Computed values

compound, space group, system, lab value, theory, remark, atomic volume [Å^3/atom]
Ta2Zn2O7, C2/m, -, -, DFT-PBE, -, 14.0
ZnB4Ge, Pmmm, -, -, DFT-r2SCAN, -, 9.6
BiOBr (bismuth oxybromide), Pnma, +2.25% isotropic strain within the (001) plane, unstrained BiOBr (P4/nmm): volume = 20.64 Å³/atom (diffraction), DFT-r2SCAN, -, 23.2
Al7P2As5, R3m, -, -, DFT-PBE, -, 22.7
VTaO5, Cmcm, 4 GPa, VTaO5 (Pnma) at ambient pressure: volume = 16.19 Å³/atom (diffraction), DFT-PBEsol, -, 15.0
AlTiO3, R3c, -, -, DFT (LDA), -, 9.3
Ta5Ti3C4, P3m1, -, -, DFT-r2SCAN, -, 13.4
rutile germanium dioxide, -, uniaxial [001] strain of -1.5%, unstrained GeO2 (P42/mnm): volume = 9.20 Å³/atom (diffraction), rigid-ion Morse (force field), -, 9.3
HfSi2N4, R3m, -3% isotropic strain within the (11-20) plane, -, DFT-PBEsol, -, 9.8
SrMnO3 (strontium manganite), P63/mmc, moments aligned ferromagnetically, -, DFT-PBE, -, 12.7
Ga4AsSb3, R3m, +3% isotropic strain within the (0001) plane, -, MACE-MPA-0+D3(BJ) (machine-learned potential), -, 28.4
PbPt, P63/mmc, -, volume = 21.49 Å³/atom (diffraction), PET-MAD-S 1.6 (machine-learned potential), -, 22.5
wurtzite aluminum phosphide, -, uniaxial [11-20] strain of +2%, -, DFT-PBEsol, -, 20.6
AlCu7, R-3m, -, -, DFT-PBEsol, -, 11.8
Pb2ScTaO6 (lead scandium tantalate), P4/mmm, 2 GPa, -, DFT-r2SCAN, -, 13.3
B2PN, P-4m2, 2 GPa, -, PET-MAD-S 1.6 (machine-learned potential), -, 8.7
Al3AsSb2, P3m1, -1% isotropic strain within the (10-10) plane, -, revTPSS, -, 26.9
TiNb, Cmmm, +3% biaxial strain in the (010) plane, -, PET-MAD-S 1.6 (machine-learned potential), doubtful: it relaxed to a cell whose proportions differ from the given one's by over 8%, 18.0
ZrSSe, P-6m2, -, -, GFN1-xTB (tight binding), doubtful: it relaxed to a cell whose proportions differ from the given one's by over 8%, 22.4
Al4MnNd, Cmcm, -, -, DFT-PBE, -, 18.7
Ga5AsSb4, Imm2, uniaxial [100] strain of +1.5%, -, MACE-MPA-0 (machine-learned potential), -, 28.8
rock-salt tin monosulfide, -, -, volume = 24.39 Å³/atom (diffraction), r2SCAN+rVV10, -, 24.1
AlNiZr, P-62m, +1% isotropic strain within the (11-20) plane, -, DFT-PBE, -, 16.2
Al3As2Sb, C2221, -, -, PET-OMat-S+D3(BJ) (machine-learned potential), -, 24.7